Calculated properties

[r2SCAN+rVV10] (112̄0)-oriented α-Zr surface, film thickness 4.8 Å: density of states within about 0.4 eV of the Fermi level = 1.439 states/eV per atom
[AM05] TiWRuCu (space group P4mm), (110) surface, 8.8 Å film: work function = 4.32 eV
[DFT (r2SCAN)] (010)-oriented orthorhombic Nb₃O₈Ti surface (space group #65), film thickness 6.9 Å: surface energy = 0.90 J/m²
[DFT (PBE)] orthorhombic SnTi₃ (space group #63) (remark: doubtful: it includes the strain energy of another functional's geometry): formation energy = -0.29 eV per atom
[DFT (r2SCAN)] (001)-oriented tetragonal Ga₃Os surface (space group #136), film thickness 16.9 Å (remark: doubtful: it includes the strain energy of another functional's geometry): surface energy = 2.09 J/m²
[GLLB-SC] orthorhombic CaCl₂ (space group #58): computed band gap = 9.79 eV; vs lab value: band gap = 10.5 eV (single crystal, XPS and quantum yield)
[RPBE] (001)-oriented monoclinic GeSiTi surface (space group #15), film thickness 8.7 Å: work function = 3.68 eV
[TPSS] SnPtS4, sheet: electron affinity = 4.76 eV
[DFT (PBE)] rock-salt SeSn (space group #225): volume = 27.9 Å³ per atom; vs lab value: volume = 27.27 Å³/atom (diffraction)
[DFT (PBEsol)] Mo2S2SeTe, Fe substituting for Mo (next to 3 S, 2 Se and 1 Te) in a sheet, 25% Fe: height between the outermost atoms = 3.429 Å, mean distance from the doped site to its 6 nearest neighbours = 2.412 Å, change in area per atom = -0.314 %
[DFT-LDA] (010)-oriented monoclinic AsGa₃P₂ surface (space group #8), film thickness 11.7 Å: computed smallest direct gap = 1.494 eV
[DFT (PBEsol)] zinc-blende CdO: volume = 16.3 Å³ per atom; vs lab value: CdO (Fm-3m): volume = 12.94 Å³/atom (diffraction)
[PBE+D3] trigonal ordered Ge₁.₅Si₁.₅C (space group #156), Sn(Ge) (next to 1 Ge and 3 Si), substituted fraction x = 1/12: density of states within about 0.4 eV of the Fermi level = 0.157 states/eV per atom
[HSE06@PBE] (001)-oriented monoclinic O₂Zr surface, film thickness 8.0 Å: electron affinity = 2.53 eV; vs lab value: O2Zr (phase not stated): electron affinity = 2.07 eV
[DFT (PBEsol)] Ni2In-type AlZr₂: formation energy = -0.37 eV per atom
[DFT (PBEsol)] MoSi2-type Al₂Fe (space group #139), Ag(Fe), x_Ag = 11.1%: lattice constant a = 3.028 Å, lattice constant c = 8.413 Å, mean distance from the doped site to its 8 nearest neighbours = 2.573 Å, change in volume per atom = 3.127 %
[SevenNet-0+D3(BJ) (machine-learned potential)] monoclinic Cu₃InO₆Y₂ (space group #12): volume = 14.9 Å³ per atom
[PBE+D3(BJ)] orthorhombic ClInO (space group #59): electron effective mass = 0.33 electron masses
[DFT (r2SCAN)] (100)-oriented tetragonal P₂Pd₂Sr surface (space group #139), film thickness 8.4 Å (remark: doubtful): density of states within about 0.2 eV of the Fermi level = 0.399 states/eV per atom
[PET-OMAD-S (machine-learned potential)] tetragonal CdNa₂SnTe₄ (space group #121) (remark: without LO-TO splitting): highest zone-center phonon = 189 cm⁻¹
[DFT (PBEsol)] (100)-oriented monoclinic Ge₂MoSi₂Ta surface (space group #12), film thickness 12.2 Å: density of states within about 0.2 eV of the Fermi level = 0.588 states/eV per atom
[DFT (r2SCAN)] orthorhombic Hf₃O₈V (space group #21): magnetic moment = 0.08 μB per atom
[DFT (r2SCAN)] trigonal AlGaSn₆Zr₁₀ (space group #162), Hf(Zr) (site 2 of 3), x_Hf = 10%: density of states within about 0.4 eV of the Fermi level = 0.567 states/eV per atom
[DFT (PBE)] rhombohedral Al₄CuPt₃ (space group #146): density of states within about 0.4 eV of the Fermi level = 0.214 states/eV per atom
[PET-OMat-S (machine-learned potential)] (001)-oriented B27 BFe surface, film thickness 8.0 Å: surface energy = 2.84 J/m²
[DFT-LDA] monoclinic Bi₂CsO₄Tl (space group #5) (remark: doubtful: it relaxed to a cell whose proportions differ from the given one's by over 8%): volume = 22.0 Å³ per atom
[optB88-vdW] monoclinic ordered In₀.₈Al₀.₂P (space group #8), neutral V(P) (site 3 of 5), relative to the pure elements, supercell of 30 atoms (remark: doubtful: it includes the strain energy of another functional's geometry): formation energy = 2.18 eV
[DFT (r2SCAN)] trigonal Al₂AsEuGa (space group #156), Si(Al) (7-fold site), substituted fraction x = 1/12 (remark: doubtful): density of states within about 0.4 eV of the Fermi level = 0.595 states/eV per atom, spin polarisation near the Fermi level = 62.62 %
[B3LYP] rhombohedral CsLaS₂ (space group #166), neutral V(La), +2% biaxial strain in the (0001) plane of the ordered structure, 28-atom supercell: computed widest gap near the Fermi level = 2.998 eV, computed gap between filled and empty levels = 0.911 eV, net spin moment of the cell = 3 μB, largest spin moment on one atom = 0.269 μB
[DFT-LDA] B6P5As (space group Cm), neutral As-on-P antisite (site 5 of 5), 36-atom cell, from the pure elements (remark: doubtful: it includes the strain energy of another functional's geometry): formation energy = 0.86 eV
[DFT (PBE)] RhCo (space group P-6m2), (11-20) surface, 6.6 Å film: work function = 4.42 eV
[SevenNet-0 (machine-learned potential)] Ti6CN5 (space group C2/m) (remark: without LO-TO splitting): highest zone-center phonon = 592 cm⁻¹